DFT results

RuAgRh2 (space group P3m1, #156) | DFT (PBE) | mean atomic volume: 14.9 A^3/atom
rock salt rubidium bromide (space group Fm-3m, #225) | DFT (PBEsol) | mean atomic volume: 40.1 A^3/atom; vs experiment: volume = 40.65 Å³/atom (diffraction)
MgCN2 (space group R-3m) | DFT (PBE) | mean atomic volume: 11.3 A^3/atom
half-Heusler lithium zinc arsenide | PBEsol+U | mean atomic volume: 16.8 A^3/atom
cubic barium difluoride | PBE+D3(BJ)+SOC | mean atomic volume: 19.5 A^3/atom; vs experiment: volume = 19.86 Å³/atom (diffraction)
Hf2CN (space group R-3m, #166) | DFT (PBEsol) | mean atomic volume: 11.8 A^3/atom
KNaCl2 (space group P4/mmm, #123) | DFT (PBE) | mean atomic volume: 28.3 A^3/atom
Sc2InN3 (space group P-3m1, #164) | PET-OMat-S (machine-learned potential) | mean atomic volume: 12.0 A^3/atom